Calculated properties

According to DFT-PBEsol, O11 V2 W2 (R-3m) (in the unit cell of Ta2W2O11) has a calculated smallest direct gap of 0.700 eV. According to DD-RSH-CAM, KAuCl2 (R-3m) has a calculated band gap of 7.54 eV. According to PET-OMat-S (machine-learned potential), Ag4 Ca1 Sr5 Zn2 (C2/m) (remark: without LO-TO splitting) has a top optical phonon of 147 cm⁻¹. At the DFT (r2SCAN) level, Cd1 S5 Zn4 (R3m) (in the unit cell of CdZn4Se5) shows a lowest optical phonon at the zone centre (negative if imaginary) of 41.92 cm⁻¹. According to DFT-PBEsol, NiTe (Cmcm) has an electron-phonon coupling constant λ of 0.271 and an electrons' mean free path at 300 K of 9.806 nm. According to hybrid DFT (HSE06), Ge1 Li1 Os1 Ta1 (F-43m) has a calculated band gap of 1.22 eV. At the rVV10 level, Cd1 Ga2 O6 Sn1 (P-3m1) shows an elastic constant C44 of 44.77 GPa and a Poisson's ratio (Hill average) of 0.310. According to r²SCAN+rVV10, Pb3 Sn1 Te4 (P4/mmm) (remark: doubtful: it includes the strain energy of another functional's geometry) has an energy of formation of -0.45 eV per atom. According to DFT-PBEsol, Cu1 Ge3 La3 (Imm2) ((001) biaxial strain, ε = -2%) has a volume of 23.3 Å³ per atom. According to DFT (r2SCAN), Cd1 K2 S4 Sn1 (I-42m) has a static permittivity of 8.5. At the PET-MAD-S 1.6 (machine-learned potential) level, Ba4 Cl1 F7 (Pm) (remark: without LO-TO splitting) shows a top optical phonon of 340 cm⁻¹. According to rSCAN, Al2 C1 O1 (I-42d) (remark: doubtful: it includes the strain energy of another functional's geometry) has an energy of formation of -1.44 eV per atom. At the hybrid DFT (HSE06) level, Si1 Ta1 Ti1 (I4/mmm) shows a volume of 15.5 Å³ per atom. At the DFT (r2SCAN) level, CaZr2Ru2 (I4/mmm) (remark: without LO-TO splitting) shows a top optical phonon of 231 cm⁻¹. According to PET-OMat-S (machine-learned potential), Hg1 Te3 Zn2 (I2_12_12_1) has an energy of formation of -0.24 eV per atom. According to DFT-PBEsol, Mg2LaScMn4Al2 (C222) (remark: doubtful) has a mean distance to the nearest neighbour of 2.423 Å and a lattice constant b of 10.25 Å. According to DFT (LDA), rock-salt TiC (Fm-3m) has a volume of 9.7 Å³ per atom. When it is measured, the volume is 10.13 Å³/atom (diffraction). According to DFT (LDA), Ga3 In2 P3 Se2 Te1 (Pmm2) has a density of states within about 0.4 eV of the Fermi level of 0.101 states/eV per atom and an energy of mixing from In2Ga3P3Se3 and In2Ga3P3Te3 in the Pmm2 structure of -7.387 meV/atom. According to rMS-RPBEl, Ag2 Hg2 P2 S5 Se3 (P1) has a hole mass (harmonic mean over directions) of 0.774 m_e. At the DFT-PBEsol level, Al1 Pd1 (P2_13) shows a shear modulus (Hill average) of 74.29 GPa, a Young's modulus (Hill average) of 194.1 GPa, an elastic constant C11 of 270.3 GPa, an elastic constant C12 of 115.5 GPa, an elastic constant C44 of 72.28 GPa and a Poisson's ratio (Hill average) of 0.306. At the DFT-PBEsol level, As2 Ba1 Ca1 (P-6m2) (uniaxially strained by -1% along [1-100]) shows a lowest optical phonon at the zone centre (negative if imaginary) of 94.83 cm⁻¹. According to OFR2, Ti3Ru4Al (R-3m) has a calculated band gap of 0.00 eV. According to HSE06+BSE, Al1 Ga1 O8 Sb2 (P2) ((001) biaxial strain, ε = -1%) has a refractive index at 589 nm with excitons of 2.024. According to SevenNet-0 (machine-learned potential), C3 Hf2 Mo2 (I4/mmm) has a volume of 12.6 Å³ per atom.